Simulation summary

CaF2-type nickel disilicide, pH: 14 by a Pourbaix diagram (r2SCAN, with tabulated energies of ions and oxides) => energy above the Pourbaix hull at pH = 14 and E = 0 V 2.54 eV atom⁻¹, fraction of non-O, non-H atoms dissolved or released as gas at pH 14 and 0 V 67 %, volume of oxygen-bearing solid decomposition products relative to the original volume at 0 V and pH 14 0.0